We ran HISS on AuGaTe2 [P1, No. 1] (remark: doubtful: it relaxed to a cell whose proportions differ from the given one's by over 8%) and found that its atomic volume is 31.1 Å³ per atom.
When Al2Se2Te [I4_1md, No. 109] (at 2 GPa) is calculated with DFT-PBEsol, the atomic volume is 26.0 Å³ per atom.
When TaRu3Zn2 [P4/mmm, No. 123] is calculated with DFT-PBEsol, the atomic volume is 14.0 Å³ per atom.
When ordered Sn0.1Si0.3Ge0.6 [Cm, No. 8] is calculated with PET-OMAD-S (machine-learned potential), the atomic volume is 22.9 Å³ per atom.
As measured, HfGeO4 (I41/a) at ambient pressure has a volume of 10.34 Å³/atom (diffraction). When hafnium germanate [Cmmm, No. 65] (at 5 GPa) is calculated with SevenNet-0 (machine-learned potential), the atomic volume is 10.9 Å³ per atom.
We ran DFT-PBEsol on TaMnCoAl [F-43m, No. 216] and found that its atomic volume is 12.7 Å³ per atom.
We ran DFT-r2SCAN on ordered Ba0.5Sr0.25Ca0.25S [P2/m, No. 10] (+1.5% uniaxial strain along [100]) and found that its atomic volume is 29.3 Å³ per atom.
We ran DFT-r2SCAN on Pb5Se4Te [R-3m] (-2% biaxial strain in the (0001) plane) and found that its atomic volume is 29.9 Å³ per atom.
When In4CN2O [I-42m, No. 121] is calculated with PET-OMAD-S (machine-learned potential), the atomic volume is 15.9 Å³ per atom.
We ran vdW-DF-cx on MgAg2SnS4 [I-4, No. 82] and found that its atomic volume is 23.9 Å³ per atom.
We ran DFT-PBEsol on Cu7AgO4 [C2/m, No. 12] and found that its atomic volume is 13.3 Å³ per atom.
We ran WC on Cd5HgSSe5 [R3] and found that its atomic volume is 27.4 Å³ per atom.
When B1 radium sulphide is calculated with DFT-r2SCAN, the atomic volume is 36.3 Å³ per atom.
Measurements on unstrained Bi (R-3m) find a volume of 35.38 Å³/atom (diffraction). We ran DFT-PBEsol on rhombohedral elemental bismuth (+1.5% uniaxial strain along [1-100]) and found that its atomic volume is 34.6 Å³ per atom.
Measurements on unstrained K (Im-3m) find a volume of 71.77 Å³/atom (66 K, diffraction). We ran MACE-MPA-0 (machine-learned potential) on bcc elemental potassium (-2% biaxial strain in the (001) plane) and found that its atomic volume is 74.5 Å³ per atom.
Experimentally, unstrained CdSe (P63mc) has a volume of 28.05 Å³/atom (diffraction). We ran bond-order (force field) on wurtzite cadmium(II) selenide (-0.5% biaxial strain in the (11-20) plane) and found that its atomic volume is 27.5 Å³ per atom.
When NaLiMgSe2 [I-4m2, No. 119] is calculated with MACE-MPA-0+D3(BJ) (machine-learned potential), the atomic volume is 22.5 Å³ per atom.
When ordered Sc0.5Al0.5N [P4/nmm, No. 129] (at 4.5 GPa) is calculated with PET-OMAD-S (machine-learned potential), the atomic volume is 9.7 Å³ per atom.
In experiments on V3Pd (Pm-3n), the volume is 13.96 Å³/atom (diffraction). We ran DFT-PBEsol on A15 V3Pd [Pm-3n, No. 223] and found that its atomic volume is 13.4 Å³ per atom.
When Sn2Ge4SiC [Fmm2, No. 42] (+0.8% uniaxial strain along [001]) is calculated with DFT-PBEsol, the atomic volume is 21.8 Å³ per atom.
We ran DFT-PBEsol on GePb2Te3 [P-3m1, No. 164] and found that its atomic volume is 30.7 Å³ per atom.
We ran r²SCAN+D3(BJ) on CsZn4P2As [P4/mmm] and found that its atomic volume is 21.6 Å³ per atom.
In the lab, Pt7Cu (Fm-3m) shows a volume of 14.77 Å³/atom (diffraction). We ran optB86b-vdW on Pt7Cu [Fm-3m, No. 225] and found that its atomic volume is 15.0 Å³ per atom.
We ran SOGGA on CdZrZn2 [P4/mmm, No. 123] and found that its atomic volume is 17.3 Å³ per atom.